Simulation summary

| formula | space group | system | theory | remark | result | measured |
|---|---|---|---|---|---|---|
| C$_8$H$_2$I$_4$O$_4$ | C2/m, no. 12 | - | vdW-DF2 | - | directionally averaged hole effective mass (harmonic mean) 1.487 m₀ | - |
| AsIn$_6$N$_4$P | P3m1, no. 156 | - | PBEsol | - | theoretical VBM–CBM gap 0.00 eV | - |
| F$_6$NaTa | P4$_2$/mcm, no. 132 | - | r2SCAN | without LO-TO splitting | highest optical phonon frequency at Γ 692 cm-1 | - |
| α-B$_2$Mo | P6/mmm, no. 191 | - | PBEsol | - | mean atomic volume 8.6 Å3/atom | volume 8.27 Å³/atom (diffraction) |
| ferroelectric LiO$_3$Ta | R3c, no. 161 | - | M11 | - | theoretical VBM–CBM gap 11.00 eV | band gap 4.7 eV |
| SnSi4C3Ge2 | Imm2 | +1% biaxial strain in the (100) plane | r²SCAN+rVV10 | - | distance from silicon to the furthest atom in its first coordination sphere 1.915 angstrom; strain perpendicular to the (100) plane -0.361 % | - |
| WCo4Pt | F-43m | - | r2SCAN | doubtful | mean atomic volume 12.2 Å3/atom | - |
| Co$_7$Ta | Fm-3m, no. 225 | - | PET-OMat-S (machine-learned potential) | - | lowest zone-center optical phonon frequency (negative if imaginary) 80.68 cm-1 | - |
| FeNiPt$_6$ | P4/mmm, no. 123 | - | PBEsol | - | crystallographic density D$_x$ 18.90 g/cm³; average distance from each atom to its closest neighbor 2.709 angstrom; lattice parameter a 3.840 angstrom; unit cell dimension c 7.655 angstrom; mean Ni-site bond distance (CN = 12) 2.715 angstrom | - |
| alpha-P3N5 | C2/c | - | HSE06 | - | lattice parameter a 8.104 angstrom; b-axis lattice constant 5.854 angstrom; unit cell dimension c 9.150 angstrom; crystallographic density D$_x$ 2.767 g/cm³; average distance from each atom to its closest neighbor 1.576 angstrom; interaxial angle β in the conventional cell 115.7 deg | P3N5 (phase not stated): density 2.77 g/cm³ (crystal or theoretical maximum density) |
| ordered Sn$_{0.5}$Ge$_{0.5}$Se | R-3m, no. 166 | - | r2SCAN | - | mean atomic volume 24.6 Å3/atom | - |
| MnFe2Si3 | Cmmm | - | r2SCAN | - | bulk modulus B 169 GPa | - |
| AgHf$_3$Sb$_2$Zr$_3$ | P-62m, no. 189 | - | r2SCAN | - | density of states within about 0.2 eV of the Fermi energy 0.608 states/eV per atom | - |
| ordered AlTe$_{0.5}$Se$_{0.25}$S$_{0.25}$ | R3m, no. 160 | - | HSE06+D3(BJ) | without LO-TO splitting | highest optical phonon frequency at Γ 470 cm-1 | - |
| CaFSbSe$_2$ | P4/nmm, no. 129 | - | PET-MAD-S 1.6+D3(BJ) (machine-learned potential) | - | mean atomic volume 22.4 Å3/atom | - |
| ordered BaCaZnAs$_{0.5}$P$_{0.5}$Bi | Cm, no. 8 | pressurized to 6 GPa | HSE06 | - | mean atomic volume 26.4 Å3/atom | - |
| HgZn3S4 | R3m | - | PBEsol | - | C$_{13}$ 48.28 GPa; C$_{33}$ 135.9 GPa; C$_{44}$ 24.67 GPa; Poisson's ratio ν$_H$ in the Hill approximation 0.330; longitudinal sound velocity v$_l$ (polycrystalline) 4.556 km s⁻¹; polycrystalline shear wave velocity 2.295 km s⁻¹ | - |
| ordered ZrNBr$_{0.5}$I$_{0.5}$ | Pmm2, no. 25 | - | HSE06+D3(BJ) | - | theoretical minimum direct energy gap 2.357 eV | - |
| CoMo$_4$Ni$_3$Si$_4$ | Pm, no. 6 | - | PBEsol | - | mean atomic volume 12.4 Å3/atom | - |
| SiTa$_2$ | I4/mcm, no. 140 | +1.6% [100] uniaxial strain | PET-MAD-S 1.6 (machine-learned potential) | - | E$_{strain}$ 3.194 meV/atom; uniaxial normal stress (compression negative) 4.071 GPa | - |
| Ir3Au5 | P4/mmm | - | SevenNet-l3i5 (machine-learned potential) | - | bulk modulus B 212 GPa | - |
| TiCo2Sn | P4/mmm | +1% biaxial strain in the (001) plane | PBEsol+DMFT | - | largest lasting magnetic moment of any d shell in the paramagnetic regime 0.474 μ_B; instantaneous d-shell moment (maximum over sites) 1.604 μ_B; quasiparticle mass enhancement 1.776 | - |
| Co$_{12}$Mo$_2$TaW | P-6m2, no. 187 | ε$_{biax}$ = -2% in the (0001) plane | PBEsol+DMFT | - | largest lasting magnetic moment of any d shell in the paramagnetic regime 0.239 μ_B; instantaneous d-shell moment (maximum over sites) 1.764 μ_B; quasiparticle mass enhancement 1.528 | - |
| 6H-CSi | - | - | r2SCAN | - | strong-absorption onset (α = 10 μm⁻¹) 5.066 eV; 589 nm reflectivity 20.43 %; n(589 nm) 2.650; imaginary part of the refractive index at 589 nm 0.000; n(193 nm) 3.969; imaginary part of the refractive index at 193 nm 1.238 | refractive index 2.67 (α, 6H) |